Calculated properties

compound; space group; case; measured; theory; remark; result
RbHgF3; Pm-3m; (001) biaxial strain, ε = +1%; -; GGA-PBE; -; "ΔE vs. the undeformed cell 0.700 meV atom⁻¹; half-trace of the in-plane stress tensor (compression negative) 0.876 GPa"
GeSi3O8; C2; -; -; HSE06@PBE; -; theoretical minimum direct band gap 6.738 eV
Ta2SSe3; R3m; (0001) biaxial strain, ε = +1.5%; -; PBE+D3(BJ); -; strain perpendicular to the (0001) plane -0.636 %
Al2PAs; R3m; -; -; mBJ; -; theoretical electronic band gap 2.1 eV
spinel cobalt(II) chromite; Fd-3m; -; formation enthalpy = -1430 kJ/mol, or -2.12 eV/atom (298 K, thermochemical tables); MS2; doubtful: it includes the strain energy of another functional's geometry; ΔEf -2.1 eV/atom
TaNb2Ru3; P4/mmm; (100) biaxial strain, ε = -2.4%; -; PW91; -; near-Fermi-level density of states (DOS, window half-width ≈ 0.2 eV) 1.078 states/eV per atom
Rb2N2O3S3; Pm; -; -; GGA-PBEsol; -; average volume per atom 22 Å3/atom
InGa4AlN6; Cm; +2% [100] uniaxial strain; -; LDA; -; "ΔE vs. the undeformed cell 3.662 meV atom⁻¹; stress along the uniaxial loading direction (positive for tension) 5.216 GPa"
BeAl; P-6m2; pressurized to 6 GPa; -; revPBE; -; "near-Fermi-level density of states (DOS, window half-width ≈ 0.2 eV) 0.365 states/eV per atom; Fermi velocity averaged over the Fermi surface 12.13 10⁵ m/s"
westerveldite (iron monoarsenide); -; (100) biaxial strain, ε = -1.5%; unstrained FeAs (Pnma): band gap = 0 eV (metallic, no gap); GGA-PBEsol; -; theoretical electronic band gap 0.0 eV
zirconium(IV) selenide; Fm-3m; -; ZrSe2 (1T, P-3m1): band gap = 1.2 eV; HSEsol; -; theoretical electronic band gap 0.0 eV
TaNbVN3; Pm; (100) biaxial strain, ε = -1.2%; -; r²SCAN; -; "lattice parameter a 5.022 angstrom; unit cell dimension b 2.859 angstrom; lattice parameter c 8.333 angstrom; D_calc 10.18 g/cc; mean NN distance 2.145 angstrom; minimum distance from Nb to its nearest neighbors 2.154 angstrom"
PbGeP2; P3m1; -; -; PET-OMat-S+D3(BJ) (machine-learned potential); -; softest optical mode frequency at q = 0 (negative if unstable) 38.10 cm-1
GaAl2; C2/c; pressurized to 12 GPa; -; GGA-PBEsol; -; near-Fermi-level density of states (DOS, window half-width ≈ 0.2 eV) 0.351 states/eV per atom
GeSSe; P3m1; +1% [1-100] uniaxial strain; -; r²SCAN+rVV10; -; average volume per atom 21 Å3/atom
dicalcium silicide; Fm-3m; -; Ca2Si (Pnma): density = 2.12 g/cm³ (X-ray density); r²SCAN; -; "lattice parameter a 7.167 angstrom; D_calc 1.953 g/cc; mean NN distance 3.104 angstrom"
Ga3AlO6; Cm; pressurized to 4 GPa; -; GGA-PBE; -; me* 0.27 m_0
ZrSe3; -; sheet, -0.8% biaxial strain in its plane; -; GGA-PBE; doubtful: the gap is so narrow that the bands may be crossed or inverted; theoretical electronic band gap 0.1 eV
Mo3InTe3; P63/m; (11-20) biaxial strain, ε = -0.5%; -; GGA-PBEsol; -; "ΔE vs. the undeformed cell 0.565 meV atom⁻¹; half-trace of the in-plane stress tensor (compression negative) -0.674 GPa"
Zr3Si; P42/n; -; -; r²SCAN; -; average volume per atom 21 Å3/atom
TaGeC2; P63mc; -; -; PET-MAD-S 1.6 (machine-learned potential); without LO-TO splitting; top zone-centre optical mode 701 cm-1
MgZnTi2O6; R3; (0001) biaxial strain, ε = +0.5%; -; PET-MAD-S 1.6 (machine-learned potential); -; "ΔE vs. the undeformed cell 0.638 meV atom⁻¹; half-trace of the in-plane stress tensor (compression negative) 1.983 GPa"
In2GaSb3; Cmc21; -; -; PET-OMat-S+D3(BJ) (machine-learned potential); -; softest optical mode frequency at q = 0 (negative if unstable) 29.91 cm-1
Co4HfZrSi4; Cmmm; +1.5% uniaxial strain along [010]; -; AM05; -; near-Fermi-level density of states (DOS, window half-width ≈ 0.2 eV) 0.507 states/eV per atom